Simulation summary

PdCuSn2 [P-3m1] by MACE-MPA-0 (machine-learned potential) => second-order elastic constant C44 35.71 GPa, Hill-averaged Poisson ratio 0.375, longitudinal wave velocity of the polycrystalline aggregate 3.629 km s⁻¹, speed of sound (shear waves, polycrystal) 1.622 km s⁻¹, elastic-constant Debye temperature TD 200.4 K
gold [Fm-3m] by DFT (PBEsol) => V/N 17 Å^3/atom; vs experiment: volume = 16.96 Å³/atom (diffraction)
NaCl-type strontium selenide by DFT (PBEsol) => V/N 30 Å^3/atom; vs experiment: volume = 30.23 Å³/atom (diffraction)
cubic zinc sulfide, at 5 GPa by revPBE+D3(BJ) => hole eff. mass (directional harmonic avg.) 0.380 m0; vs experiment: ZnS (zincblende, F-43m) at ambient pressure: hole mass = 0.59 m_e (300 K)
zinc-blende cadmium sulfide by DFT (PBEsol) (remark: without LO-TO splitting) => ω_max(Γ) 235 cm-1; vs experiment: CdS (F-43m): highest zone-centre phonon = 246 cm⁻¹ (film, 4.1 nm, 100 K, in situ resonant Raman)
zinc-blende CdTe [F-43m], at 2 GPa by DFT (PBEsol) => V/N 32 Å^3/atom; vs experiment: CdTe (F-43m) at ambient pressure: volume = 34.01 Å³/atom (diffraction)
zinc-blende ZnSe [F-43m], +2% biaxial strain in the (110) plane by PET-MAD-S 1.6 (machine-learned potential) => V/N 23 Å^3/atom; vs experiment: unstrained ZnSe (F-43m): volume = 22.55 Å³/atom (diffraction)
ScYN2 [R3m] by DFT (PBEsol) => volumetric mass density 4.205 g/cm^3, mean nearest-neighbour distance 2.128 Å, unit-cell edge length a 3.561 Å, c-axis length 17.46 Å, mean Y-site bond distance (CN = 4) 2.230 Å
CuY [Pm-3m] by PBE+SOC => theoretical band gap Eg 0.0 eV; vs experiment: band gap = 0 eV (B2 (CsCl type), a metal, no gap)
delafossite CuAlO2 [R-3m], +1% biaxial strain in the (0001) plane, other dimensions held by DFT (PBEsol) => theoretical band gap Eg 1.9 eV
wurtzite boron phosphide by DFT (PBEsol) => bulk modulus B0 170 GPa; vs experiment: BP (F-43m): bulk modulus = 172 GPa
NbMo2Al [P4/mmm] by DFT (PBEsol) => V/N 16 Å^3/atom